Calculated properties

| Compound | Space group | measured | Functional | Mean atomic volume [Å³ per atom] |
|---|---|---|---|---|
| SrBrCl | P4/nmm | - | HSE | 29 |
| CaYCuAs₂ | R3m | - | r²SCAN | 22 |
| KCaPt6B2 | P6/mmm | - | r²SCAN | 16 |
| LiHCl₂ | Pmn2₁ | - | HSE | 20 |
| Ta₄SiTe₄ | P4/mcc | Ta4SiTe4 (Pbam): volume 25.67 Å³/atom (diffraction) | r2SCAN+rVV10 | 30 |
| ScTaN₂ | R3̄m | - | r²SCAN | 11 |
| Hg₂As₃F | C2/c | - | r2SCAN+rVV10 | 23 |
| Tl2Se3Cl2 | C2 | - | r2SCAN+rVV10 | 29 |